Simulation summary

NbMo (Cmmm) by GGA-PBE -> volume 17 Å^3/atom
MnCo3O6 (Cmmm) by PBE+U -> cell parameter a 6.885 Å, unit-cell edge length b 9.477 Å, lattice parameter c 2.937 Å
CdZnSi2O6 (R3) by MACE-MPA-0 (machine-learned potential) -> c44 26.68 GPa, Hill-averaged Poisson ratio 0.278, polycrystalline longitudinal sound velocity 5.904 km/s, transverse sound velocity vt of the polycrystalline aggregate 3.275 km/s, ΘD (elastic) 492.6 K
HfZr3S8 (P-4m2) by vdW-DF -> volume 22 Å^3/atom
strontium nitride iodide (R-3m) by PET-MAD-S 1.6 (machine-learned potential) -> volume 27 Å^3/atom [experiment: volume = 26.69 Å³/atom (150 K, diffraction)]
In4Ga4P5As3 (Cm), ordered Cm structure with 58% unlike-atom pairs by PET-MAD-S 1.6 (machine-learned potential) -> volume 24 Å^3/atom
RbCdI3 (P63mc) by r²SCAN -> conduction-band effective mass 0.80 m_e
Zr3Si5C8 (P3m1) by RPBE -> conduction-band effective mass 0.88 m_e
Mg3SeTe2 (I-4m2) by DFT-LDA -> softest optical mode frequency at q = 0 (negative if unstable) 45.85 1/cm
Cd3ZnS2Se2 (P3m1) by PBEsol+U -> calculated minimum direct band gap 0.797 eV
Ag (Fm-3m) by r²SCAN -> bulk elastic modulus 104 GPa [experiment: bulk modulus = 101 GPa]
Au2In (Amm2) by PBE+D3(BJ) -> mean density of states in a window of roughly ±0.2 eV centred on EF 0.274 states/eV per atom
CoPd2Fe (P4/mmm) by PET-OMat-S (machine-learned potential) (remark: without LO-TO splitting) -> highest-frequency Γ mode without LO–TO splitting 228 1/cm
wurtzite gallium phosphide, +3% biaxial strain parallel to (0001), zero out-of-plane strain by GGA-PBE -> E_strain 20.61 meV atom⁻¹, average in-plane stress (tensile positive) 5.094 GPa
rock-salt magnesium oxide, -2.4% equibiaxial strain in (001) by GW (G0W0@LDA) -> calculated energy gap 7.5 eV [experiment: unstrained MgO (Fm-3m): band gap = 7.8 eV (direct)]
SnPtS2Te2 (P2/m), -1.5% equibiaxial strain in (001) by GGA-PBEsol -> out-of-plane strain normal to (001) 1.121 %